Calculated properties

AgSn4 [Ccce] by PBEsol (remark: doubtful) => electronic density of states near the Fermi level (within about 0.2 eV) 0.472 states/eV per atom
CaAu<sub>3</sub>Ga [I4mm] by MACE-MPA-0 (machine-learned potential) => cell volume per atom 22 Å³ per atom [measured: CaAu3Ga (Pa-3): volume = 18.77 Å³/atom (273 K, diffraction)]
P<sub>2</sub>TeSe<sub>8</sub> [C2/m] by r2SCAN+D3(BJ) (remark: doubtful: it relaxed to a cell whose proportions differ from the given one's by over 8%) => formation energy per atom 0.1 eV atom⁻¹
CdZn<sub>3</sub>SeTe<sub>3</sub> [Amm2] by r²SCAN => cell volume per atom 29 Å³ per atom